Calculated properties

Formula  Symmetry  Case  experiment  Method  Remark  Result
YRhPO  P4/nmm, #129  -  -  r²SCAN  -  lattice parameter a 3.932 Å; length of lattice vector c 8.042 Å; crystallographic density Dx 6.377 g/cm^3; nearest-neighbor distance averaged over all atoms 2.290 Å; min. internuclear distance 2.244 Å
ilmenite-type MgGeO3  R-3  Hf substituting for Mg, 1 in 8  -  r²SCAN  -  lattice parameter a 5.037 Å; length of lattice vector c 13.82 Å; average distance from the dopant site to its 6 nearest neighbors 2.066 Å; relative change in volume per atom 4.431 %
B11 TiAu  P4/nmm  Mo substituting for Ti, 1 in 16  -  r²SCAN  -  lattice parameter a 3.325 Å; length of lattice vector c 6.075 Å; average distance from the dopant site to its 14 nearest neighbors 2.984 Å; relative change in volume per atom -0.237 %
La4CoTe2  I4/mmm, #139  -  -  r²SCAN  -  lattice parameter a 4.892 Å; length of lattice vector c 18.01 Å; crystallographic density Dx 6.701 g/cm^3; nearest-neighbor distance averaged over all atoms 2.896 Å; min. internuclear distance 2.446 Å
Ta9ReSi17  C2, #5  -  -  r²SCAN  -  lattice parameter a 14.10 Å; lattice constant b 8.278 Å; length of lattice vector c 8.187 Å
chalcopyrite ZnSnAs2  I-42d, #122  tantalum dopant on a zinc site (TaZn), 25% Ta  -  r²SCAN  -  lattice parameter a 5.928 Å; length of lattice vector c 11.91 Å; average distance from the dopant site to its 4 nearest neighbors 2.474 Å; relative change in volume per atom 3.382 %
ScZr3O  Pm-3m  -  -  r²SCAN  -  lattice parameter a 4.554 Å; crystallographic density Dx 5.885 g/cm^3; nearest-neighbor distance averaged over all atoms 2.465 Å; mean bond length at the O site for 6-fold coordination 2.277 Å
GaAl2P3  P31m  -  -  HSE06  -  lattice parameter a 6.689 Å; length of lattice vector c 6.348 Å; crystallographic density Dx 2.925 g/cm^3; nearest-neighbor distance averaged over all atoms 2.367 Å; min. internuclear distance 2.365 Å
orthorhombic SrCuO2  -  niobium dopant on a copper site (NbCu), 1 in 8  -  r²SCAN  -  lattice parameter a 3.725 Å; lattice constant b 15.89 Å; length of lattice vector c 4.077 Å; average distance from the dopant site to its 4 nearest neighbors 1.905 Å; relative change in volume per atom 5.663 %
Zr4AuAg  P4/mmm, #123  -  -  r²SCAN  -  lattice parameter a 3.274 Å; length of lattice vector c 11.87 Å; crystallographic density Dx 8.739 g/cm^3; nearest-neighbor distance averaged over all atoms 3.006 Å; mean bond length at the Zr site for 12-fold coordination 3.136 Å
NiAu2In  P4/mmm, #123  copper dopant on a gold site (CuAu), 1 in 16  -  r²SCAN  -  lattice parameter a 4.013 Å; length of lattice vector c 4.036 Å; average distance from the dopant site to its 12 nearest neighbors 2.787 Å; relative change in volume per atom -1.117 %
half-Heusler MgNiSb  F-43m, #216  cadmium dopant on a magnesium site (CdMg), 6.25% Cd  -  r²SCAN  doubtful: the k-mesh, or the interpolation on it, may be too coarse  lattice parameter a 6.043 Å; average distance from the dopant site to its 4 nearest neighbors 2.618 Å; relative change in volume per atom 0.490 %
IrGe4  P3121, #152  gold dopant on an iridium site (AuIr), 1 in 6  -  r²SCAN  -  lattice parameter a 6.254 Å; length of lattice vector c 7.850 Å; average distance from the dopant site to its 8 nearest neighbors 2.686 Å; relative change in volume per atom 1.208 %
α2-Ti3Al  -  -  a = 5.729, c = 4.574 Å (D019)  r²SCAN  -  lattice parameter a 5.753 Å; length of lattice vector c 4.625 Å
Lu5Ir2  C2/c, #15  -  a = 15.062, b = 6.279, c = 7.073 Å (on the paper's own axes)  r²SCAN  -  lattice parameter a 15.12 Å; lattice constant b 6.378 Å; length of lattice vector c 7.059 Å; crystallographic density Dx 12.38 g/cm^3; nearest-neighbor distance averaged over all atoms 2.743 Å; ∠(a, c) of the conventional cell 96.97 degrees
Ba2PtAuAl4  Amm2  -  -  r²SCAN  -  lattice parameter a 7.402 Å; lattice constant b 4.294 Å; length of lattice vector c 12.56 Å; crystallographic density Dx 6.444 g/cm^3; nearest-neighbor distance averaged over all atoms 2.760 Å; min. internuclear distance 2.540 Å
Zr4AlFe15Au4  R3m, #160  -  -  r²SCAN  -  lattice parameter a 9.870 Å; length of lattice vector c 12.16 Å
Sn3Te2S2  P-1  -  -  r²SCAN  -  lattice parameter a 4.100 Å; lattice constant b 6.948 Å; length of lattice vector c 7.890 Å
15R-ZnS  R3m, #160  -  a = 3.82, c = 46.8 Å (15R, hexagonal axes)  PBEsol  -  lattice parameter a 3.787 Å; length of lattice vector c 46.47 Å
Cr3Si-type Nb3Pt  -  lead dopant on a niobium site (PbNb), 8.33% Pb  -  r²SCAN  -  lattice parameter a 5.205 Å; average distance from the dopant site to its 14 nearest neighbors 3.060 Å; relative change in volume per atom 1.954 %
Na3B20  P2/m  -  -  r²SCAN  -  lattice parameter a 5.675 Å; lattice constant b 4.129 Å; length of lattice vector c 9.735 Å
TiAuZn2  -  (110) slab, about 9 Å thick  -  PBEsol  -  lattice parameter a 4.401 Å; lattice constant b 6.224 Å; nearest-neighbor distance averaged over all atoms 2.631 Å; vertical distance between the top and bottom atoms 7.517 Å
YSbS3  P21/m  Pb substituting for Sb, 1 in 6  -  r²SCAN  -  lattice parameter a 7.559 Å; lattice constant b 4.044 Å; length of lattice vector c 7.725 Å; average distance from the dopant site to its 3 nearest neighbors 2.791 Å; relative change in volume per atom 1.029 %
YAu2  I4/mmm  Cd substituting for Au, 1 in 18  -  r²SCAN  -  lattice parameter a 3.730 Å; length of lattice vector c 9.055 Å; average distance from the dopant site to its 10 nearest neighbors 3.047 Å; relative change in volume per atom 0.673 %